Q: What does MACE-MPA-0 (machine-learned potential) give for SiGe (space group Pmma) (+3% biaxial strain in the (010) plane)?
A: The strain-induced change in total energy is 19.07 meV/atom and the half-trace of the in-plane stress tensor (compression negative) is 4.475 GPa.

Task: estimate the hybrid DFT (HSE06) result for a nanosheet of AsMn2PS6 (+6% biaxial strain in its plane).
Answer: maximum local spin moment 4.323 Bohr magnetons

Q: What does DFT-PBE give for CTa4 (space group Pm-3m, no. 221)?
A: The ρ_calc is 15.06 g/cm³, the average nearest-neighbor distance is 2.344 Å, the cell length a is 4.329 Å and the mean first-shell distance at the Ta site is 2.762 Å.

Task: estimate the DFT (LDA) result for BNPTi (space group P-6m2, no. 187).
Answer: average volume per atom 11.6 Å^3/atom

Task: estimate the r2SCAN+D3(BJ) result for S (space group P3_121, no. 152).
Answer: average volume per atom 24.8 Å^3/atom
In experiments on S (Fddd), the volume is 25.52 Å³/atom (diffraction).

Q: What does rev-vdW-DF2 give for GaInO2 (space group P6_3/mmc, no. 194)?
A: The average volume per atom is 12.9 Å^3/atom.

Task: estimate the DFT (r2SCAN) result for Ge5P8Si (space group Pm, no. 6) (at 2 GPa).
Answer: longest Si–X distance (X = first-shell neighbor) 2.276 Å and dilatation ΔV/V -3.040 %

Q: What does DFT-PBEsol give for InSeTeTl (space group Ima2, no. 46) (-2% biaxial strain in the (010) plane)?
A: The strain-induced change in total energy is 4.851 meV/atom and the half-trace of the in-plane stress tensor (compression negative) is -1.248 GPa.

Q: What does MACE-MPA-0 (machine-learned potential) give for Cu2InAlO4 (space group P-3m1) (remark: without LO-TO splitting)?
A: The highest phonon wavenumber at q = 0 (without LO–TO splitting) is 711 1/cm.

Task: estimate the DFT-PBEsol result for PbSnTi2O6 (space group P4/mmm) (on the lattice of PbSnZr2O6).
Answer: average nearest-neighbor distance 2.234 Å and mean bond length between the Ti site and its 6 nearest neighbours 2.068 Å

Task: estimate the AM05 result for tausonite (O3SrTi) (+1.5% biaxial strain in the (001) plane, other dimensions held) (remark: doubtful).
Answer: direction-averaged hole mass mh (harmonic mean) 1.183 m₀

Q: What does DFT (LDA) give for FeO (space group Fm-3m, no. 225) (+0.8% biaxial strain in the (111) plane)?
A: The net magnetization is 2.00 μB/atom.